Computed values

SnSiSe3 [C2/m]
functional: r2SCAN+rVV10
volume: 26.5 Å³/atom

InZr4N2 [Cmcm]
functional: DFT-r2SCAN
volume: 16.6 Å³/atom

InCd11 [I4_1/amd]
functional: DFT-r2SCAN
volume: 23.3 Å³/atom

NbBi6O12 [R-3]
functional: DFT-r2SCAN
volume: 15.3 Å³/atom

ZnCdMg2O4 [I-42m]
functional: DFT-HSE06
volume: 12.8 Å³/atom

CdScLa [P4/nmm]
functional: DFT-r2SCAN
volume: 29.4 Å³/atom

Al2Mg3N4 [C2/c]
functional: DFT-r2SCAN
volume: 10.8 Å³/atom

Fe13O15 [P-1]
functional: r2SCAN+U
volume: 10.6 Å³/atom

AlSc3C4 [Immm]
functional: DFT-r2SCAN
volume: 11.6 Å³/atom

Sr6ScGaB6O18 [R-3]
functional: r2SCANh
volume: 11.8 Å³/atom

Zn3CuTe4 [P-43m]
functional: r2SCAN+rVV10
volume: 27.1 Å³/atom

TiBa7N6 [Pbcn]
functional: DFT-r2SCAN
volume: 22.4 Å³/atom

Sc2Fe2Te5 [Cmc2_1]
functional: DFT-r2SCAN
volume: 24.4 Å³/atom

LaZnGa [C2/m]
functional: DFT-r2SCAN
volume: 22.5 Å³/atom

CuCdVO4 [Cmcm]
functional: r2SCAN+U+rVV10
volume: 12.4 Å³/atom
expt.: volume = 12.72 Å³/atom (diffraction)

ferrite (iron)
functional: r2SCAN+rVV10
volume: 11.6 Å³/atom
expt.: volume = 11.77 Å³/atom (300 K, diffraction)

ScMn2O6 [P4_2/mnm]
functional: DFT-r2SCAN
volume: 10.1 Å³/atom

Nb2AgSe4 [P3m1]
functional: r2SCAN+rVV10
volume: 21.3 Å³/atom

rock-salt calcium telluride
functional: DFT-r2SCAN
volume: 32.5 Å³/atom
expt.: volume = 31.93 Å³/atom (diffraction)

In4CdI6 [P4/mnc]
functional: DFT-r2SCAN
volume: 37.5 Å³/atom
expt.: volume = 36.39 Å³/atom (diffraction)

Mo4Ta [I4/mmm]
functional: DFT-r2SCAN
volume: 16.1 Å³/atom

Rh2Ni [Immm]
functional: DFT-r2SCAN
volume: 12.8 Å³/atom

Al11La3 [Immm]
functional: DFT-r2SCAN
volume: 20.9 Å³/atom

NbInBa4O8 [Cmmm]
functional: DFT-HSE06
volume: 16.4 Å³/atom